Co1 Ge2 Ni1 (space group Pmc21, #26)
functional: PBEsol
atomic volume: 12.9 Å³/atom

Fe2 Pd5 Pt1 (space group I4/mmm, #139)
functional: r2SCAN
atomic volume: 14.4 Å³/atom

ZrTiZn10 (space group C2/m)
functional: HSE06
atomic volume: 15.6 Å³/atom

ordered Cd0.5Zn0.5S (space group P-4m2, #115)
functional: rVV10+U
atomic volume: 22.9 Å³/atom

SrPdO3 (space group P63mc)
functional: r2SCAN
atomic volume: 13.9 Å³/atom

Ca1 Cu2 In1 (space group P4/mmm, #123)
functional: GAM
atomic volume: 20.5 Å³/atom

ordered In0.5Al0.5P0.25Sb0.75 (space group R3m, #160), (0001) plane strained biaxially by -3%
functional: PET-OMat-S (machine-learned potential)
atomic volume: 29.4 Å³/atom

Hf3 S2 Se2 Te2 (space group P3m1, #156)
functional: r2SCAN+D3(BJ)
atomic volume: 26.0 Å³/atom

ordered Hg0.5Cd0.5Se (space group P3m1, #156)
functional: PET-OMAD-S (machine-learned potential)
atomic volume: 28.5 Å³/atom

antifluorite Ca2Si
functional: PET-OMat-S (machine-learned potential)
atomic volume: 30.6 Å³/atom

Au1 Cd1 Rh1 Y1 (space group Pmmm, #47)
functional: rev-vdW-DF2
atomic volume: 19.3 Å³/atom

Al2 Co2 Ga1 Si1 (space group Imma, #74)
functional: r2SCAN
atomic volume: 13.5 Å³/atom

TaMoRhPt (space group Pmmm)
functional: PBEsol
atomic volume: 15.1 Å³/atom

Ga1 Ge1 Na1 O4 (space group I-4, #82)
functional: r2SCAN
atomic volume: 14.2 Å³/atom

Ca2Pd4SiGeP2 (space group Amm2)
functional: HSE06
atomic volume: 17.3 Å³/atom

FeB (space group P-6m2)
functional: HSE06
atomic volume: 7.8 Å³/atom
experiment: FeB (Pnma): volume 8.23 Å³/atom (300 K, diffraction)

Ga1 S1 Se1 Tl1 (space group P63mc, #186)
functional: SCAN+rVV10
atomic volume: 25.6 Å³/atom

Ca2Mg3InZn4 (space group C222)
functional: PBEsol
atomic volume: 21.7 Å³/atom

Cu1 Pt1 Zr4 (space group Cmmm, #65)
functional: r2SCAN
atomic volume: 19.7 Å³/atom

CuAu-ordered CuInS2 (space group P-4m2), -0.5% biaxial strain in the (001) plane
functional: r2SCAN+D3(BJ)
atomic volume: 20.9 Å³/atom
experiment: unstrained CuInS2 (I-42d): volume 21.20 Å³/atom (diffraction)

SiGe (space group P63/mmc)
functional: WC
atomic volume: 17.8 Å³/atom

Br4 Ga1 I2 Mg1 Tl1 (space group C2, #5)
functional: PBEsol
atomic volume: 33.3 Å³/atom

Mg2 S2 Se3 Te1 Zn4 (space group P1, #1)
functional: r2SCAN+SOC
atomic volume: 23.7 Å³/atom

Rh1 Ta3 (space group Pm-3n, #223)
functional: HISS+SOC
atomic volume: 16.8 Å³/atom

Cs1 F4 O2 Os1 Rb1 (space group Cm, #8), (001) plane strained biaxially by -1.5%
functional: SOGGA11
atomic volume: 24.1 Å³/atom

Ge2 Ni1 Pt1 Zr2 (space group R3m, #160)
functional: MACE-MPA-0 (machine-learned potential)
atomic volume: 18.5 Å³/atom

Ag1 Br5 I1 Na2 Y1 (space group P1, #1)
functional: PBEsol
atomic volume: 32.0 Å³/atom

Ta5Rh (space group C2/m)
functional: PBEsol
atomic volume: 16.9 Å³/atom

Hf2Pt2S2Te5Se (space group Cm)
functional: BEEF-vdW
atomic volume: 26.9 Å³/atom

Au1 Ni1 Pd1 Sn2 (space group P3m1, #156)
functional: HSE06
atomic volume: 18.2 Å³/atom

As2 Mn3 O2 Sr2 (space group I-4m2, #119)
functional: PBEsol
atomic volume: 16.2 Å³/atom

GaTiO (space group P4/nmm)
functional: MACE-MPA-0 (machine-learned potential)
atomic volume: 13.3 Å³/atom